First-principles data

When PtS2 (P-3m1) is calculated with PBE+D3(BJ), the volume is 17.3 Å³/atom. In the lab, it shows a volume of 18.26 Å³/atom (diffraction).
When perovskite CsCdF3 (-2% (001) biaxial strain) is calculated with PBEsol, the volume is 17.4 Å³/atom.
We ran r²SCAN on TaWMoN3 (R3, no. 146) (+3% (0001) biaxial strain) and found that its volume is 10.8 Å³/atom.
When GeSiO4 (I-4) is calculated with rigid-ion Morse (force field) (remark: doubtful), the volume is 18.9 Å³/atom.
When GeZrCSn (P3m1, no. 156) is calculated with PET-OMat-S (machine-learned potential), the volume is 20.2 Å³/atom.
We ran PET-MAD-S 1.6 (machine-learned potential) on Na5InSe2S2 (P21, no. 4) (uniaxial [001] strain of +1%) and found that its volume is 24.8 Å³/atom.
When LiAgF2 (Cm, no. 8) (uniaxial [100] strain of -2.4%) is calculated with PBEsol, the volume is 11.5 Å³/atom.
We ran PBE on ordered Cs2Hg0.5Cd0.5Te (R-3m, no. 166) and found that its volume is 47.6 Å³/atom.